First-principles data

Task: estimate the DFT (r2SCAN) result for Sr2Mn2O5 in Pbam (-0.75% biaxial strain in the (010) plane) (remark: not the ground state).
Answer: volume 12.6 Å³ per atom
As measured, unstrained Sr2Mn2O5 (Pbam) has a volume of 12.58 Å³/atom (diffraction).

Q: What does DFT (LDA) give for cubic CrS<sub>2</sub> in Fd-3m (ferromagnetic)?
A: The density of states within about 0.4 eV of the Fermi level is 0.675 states/eV per atom, the spin polarisation near the Fermi level is 77.27 % and the largest spin moment on one atom is 2.441 μB.

Task: estimate the DFT (LDA) result for Ti4PdPt3Si4 in P-43m.
Answer: formation energy -0.92 eV per atom

Task: estimate the DFT (PBE) result for Ru4SiPb in P-6m2.
Answer: density 11.49 g/cm³, mean distance to the nearest neighbour 2.544 Å, lattice constant a 4.459 Å, lattice constant c 5.367 Å and mean distance from the Pb site to its 11 nearest neighbours 2.799 Å

Task: estimate the DFT (PBE) result for tetragonal ZrTa<sub>2</sub> in I4/mmm.
Answer: density of states within about 0.2 eV of the Fermi level 1.287 states/eV per atom

Task: estimate the PET-OMat-S (machine-learned potential) result for TaNb5N6 in Pmm2 (-1% biaxial strain in the (100) plane).
Answer: energy relative to the unstrained cell 5.189 meV/atom and mean in-plane stress, positive in tension -7.560 GPa

Q: What does DFT (PBEsol) give for C15 TaV<sub>2</sub> (under uniaxial strain of +0.8% in the [111] direction)?
A: The lattice constant a is 7.055 Å, the density is 10.70 g/cm³, the mean distance to the nearest neighbour is 2.631 Å, the shortest distance from Ta to its first shell of neighbours is 2.915 Å, the longest distance from Ta to its first shell of neighbours is 3.076 Å and the mean transverse strain is -0.337 %.
Experimentally, unstrained TaV2 (MgCu2 type, Fd-3m) has a = 7.16 Å (neutron diffraction).

Q: What does PW91 give for rhombohedral ordered Ge<sub>0.25</sub>Si<sub>0.75</sub> in R3m?
A: The volume is 21.2 Å³ per atom.

Q: What does DFT (PBEsol) give for fcc Ti?
A: The density of states within about 0.2 eV of the Fermi level is 1.638 states/eV per atom, the mean Fermi velocity is 3.572 10⁵ m/s, the shear modulus (Hill average) is 37.77 GPa, the Young's modulus (Hill average) is 102.3 GPa, the elastic constant C11 is 142.0 GPa and the elastic constant C12 is 104.9 GPa.
In the lab, Ti (P63/mmc) shows a shear modulus of 44.8 GPa (polycrystal, annealed). In the lab, Ti (α, P63/mmc) shows a Young's modulus of 105 GPa (commercially pure).

Task: estimate the DFT (PBE) result for monoclinic ErSmTa<sub>2</sub>Co<sub>22</sub> in Cm.
Answer: formation energy -0.09 eV per atom

Task: estimate the optB88-vdW result for AgNSe2 in Imm2.
Answer: volume 20.8 Å³ per atom

Task: estimate the DFT (r2SCAN) result for orthorhombic HfZrTiN<sub>3</sub> in Imm2 (under uniaxial strain of -1.6% in the [100] direction).
Answer: longest distance from Zr to its first shell of neighbours 2.295 Å and mean transverse strain 0.405 %

Task: estimate the vdW-DF-cx result for monoclinic LaYTa<sub>2</sub>O<sub>8</sub> in P2.
Answer: calculated smallest direct gap 4.097 eV

Task: estimate the hybrid DFT (HSE06) result for monoclinic Sn<sub>3</sub>Ge<sub>4</sub>SeTe<sub>6</sub> in Cm (-2% (001) biaxial strain).
Answer: calculated smallest direct gap 0.615 eV

Task: estimate the DFT (PBE) result for orthorhombic Tm<sub>3</sub>Ni<sub>4</sub>Ge<sub>4</sub> in Immm.
Answer: volume 16.9 Å³ per atom

Task: estimate the DFT (PBEsol) result for tetragonal Ba<sub>2</sub>Zr<sub>6</sub>BCl<sub>17</sub> in I4/m (-2.4% (110) biaxial strain) (remark: doubtful).
Answer: electron effective mass 2.16 electron masses

Q: What does HSEsol give for trigonal Sc<sub>5</sub>BN<sub>6</sub> in P3m1?
A: The calculated smallest direct gap is 3.011 eV.

Q: What does MACE-MPA-0 (machine-learned potential) give for In2NP in P3m1?
A: The bulk modulus is 82 GPa.

Q: What does MACE-MPA-0 (machine-learned potential) give for cubic YAuAl in F-43m?
A: The shear modulus (Hill average) is 20.82 GPa, the Young's modulus (Hill average) is 56.35 GPa, the elastic constant C11 is 96.62 GPa, the elastic constant C12 is 47.80 GPa, the elastic constant C44 is 18.71 GPa and the Poisson's ratio (Hill average) is 0.353.

Task: estimate the vdW-DF-C09 result for rhombohedral ordered Cd<sub>0.5</sub>Zn<sub>0.5</sub>Te in R3m.
Answer: lowest optical phonon at the zone centre (negative if imaginary) 32.75 cm⁻¹

Task: estimate the PBE0@PBE result for GeSiC2 in R3m (on the lattice of SnSiC2).
Answer: calculated band gap 2.91 eV

Task: estimate the DFT (PBE) result for VSi in Amm2 (+1% uniaxial strain along [001]).
Answer: lattice constant a 3.886 Å, lattice constant b 2.968 Å, lattice constant c 4.596 Å, density 4.952 g/cm³, mean distance to the nearest neighbour 2.533 Å and shortest distance from Si to its first shell of neighbours 2.533 Å

Task: estimate the SevenNet-l3i5 (machine-learned potential) result for tetragonal TeMoO<sub>6</sub> in P4mm (remark: without LO-TO splitting).
Answer: highest zone-center phonon 834 cm⁻¹

Q: What does DFT (r2SCAN) give for cubic KCdF<sub>3</sub> (pressurized to 6 GPa)?
A: The electron effective mass is 0.47 electron masses.